First-principles data

We ran r²SCAN on LiHf<sub>3</sub>As<sub>4</sub> [#13] and found that its elongation of the Wulff shape is 1, its ECS flatness is 1.01, its area-averaged γ of the equilibrium crystal shape (ECS) is 0.73 J m-2, its formation energy E<sub>f</sub> of 5 nm NPs is -0.941 eV/atom and its equilibrium crystal shape (ECS) sphericity Ψ is 0.82.
We ran r2SCAN+rVV10 on Hf<sub>2</sub>NbIn [#63] and found that its magnetization M is 0.0 μB per atom.
We ran HSEsol on Mg<sub>3</sub>Cd<sub>8</sub>ZnTe<sub>12</sub> [#1] and found that its calculated electronic band gap is 1.9 eV.
We ran r2SCAN, with the LDA for the positron on La<sub>3</sub>Ni<sub>3</sub>Sn [#176] and found that its perfect-crystal positron annihilation lifetime is 205 ps.
When the (100) surface of Ti2NbO6 [P42/mnm] is calculated with r²SCAN, the surface formation energy is 1.0 J m-2.
When Zn<sub>2</sub>TaN<sub>3</sub> [#36] is calculated with HSE06, the calculated electronic band gap is 3.5 eV. Measurements on Zn2TaN3 (alloy, P63mc) find a band gap of 2.4 eV (film, UV-Vis absorption).
We ran r²SCAN on the (010) surface of RbO3 [P21] (remark: may be polar) and found that its surface formation energy is 0.3 J m-2.
We ran BEEF-vdW, on RPBE's structures on the (010) surface plane of YMnB [#63] (slab: large) and found that its ΔE<sub>ads</sub> of O* (DFT, BEEF-vdW) is -3.27 eV.
When LaYPd4 [F-43m] is calculated with r²SCAN, the magnetization M is 0.0 μB per atom.
We ran r²SCAN on PbIn2S4 [Pnma] and found that its ρ<sub>calc</sub> is 5.93 g/cm³, its formation energy with respect to competing phases is -4 meV/atom and its E<sub>coh</sub> is 3.52 eV/atom. Experimentally, PbIn2S4 (monoclinic) has a density of 5.5 g/cm³.
We ran r²SCAN on the (01-12) surface of AgMo6Se8 [R-3] and found that its surface formation energy is 0.4 J m-2.
When a neutral vacant N site (Va<sub>N</sub>) in TiMoN<sub>2</sub> [#59] is calculated with r²SCAN, the net magnetic moment of the vacancy supercell relative to the pristine supercell is 0.00 μB.
We ran r²SCAN on Ti<sub>2</sub>Ta<sub>2</sub>C<sub>3</sub> [#166] and found that its area-averaged γ of the equilibrium crystal shape (ECS) is 2.22 J m-2, its Wulff area ratio A<sub>hkl</sub>/A<sub>total</sub> for the dominant form is 91.7 %, its ECS flatness is 1, its elongation of the Wulff shape is 1.06, its equilibrium crystal shape (ECS) sphericity Ψ is 0.82 and its formation energy E<sub>f</sub> of 5 nm NPs is -0.653 eV/atom.
When Ca3Te2Se [P-3m1] is calculated with r2SCAN+rVV10, the G-modulus is 30 GPa and the E-modulus is 74 GPa.
When the (100) surface plane of B<sub>4</sub>PF<sub>9</sub> [#62] is calculated with r²SCAN, the ionization potential is 7.8 eV.
When HfTi<sub>3</sub>N [#31] is calculated with r²SCAN, the G-modulus is 61 GPa and the E-modulus is 160 GPa.
When La<sub>2</sub>MgHfO<sub>6</sub> [#148] is calculated with PBEsol ΔSCF, scaled to measurement, the estimated E<sub>abs</sub> (Ce³⁺, lowest 4f→5d) is 3.69 eV.
We ran r²SCAN on a B interstitial (B<sub>i</sub>) in FeCo<sub>7</sub> [#225] and found that its interstitial boron binding energy is -0.97 eV, its excess volume of the cell with one added B atom over the pristine cell is 5.6 Å3 and its net cell magnetic moment change ΔM for one added B atom is -1.53 μB.
We ran r2SCAN+rVV10 on AgGa3As2Te2 [P-4m2] and found that its incompressibility is 60 GPa.
We ran HSE06 on Sr3MgSe4 [P4/mmm] and found that its calculated electronic band gap is 2.8 eV.
When CaMg<sub>2</sub>Cu<sub>2</sub> [#65] is calculated with r²SCAN, the calculated electronic band gap is 0.0 eV.
When Ba<sub>3</sub>SbN [#74] (nonmagnetic calculation) is calculated with r²SCAN, the ρ<sub>calc</sub> is 5.43 g/cm³ and the E<sub>coh</sub> is 3.71 eV/atom.
When Rb2LiVO4 [Cmc21] is calculated with HSE06, the calculated electronic band gap is 5.6 eV. As measured, it has an optical gap of 3.8 eV (at an unstated temperature, by diffuse reflectance, on a polycrystalline sample).
We ran r2SCAN+rVV10 on Ti<sub>6</sub>AlSn [#187] and found that its G-modulus is 40 GPa and its E-modulus is 108 GPa.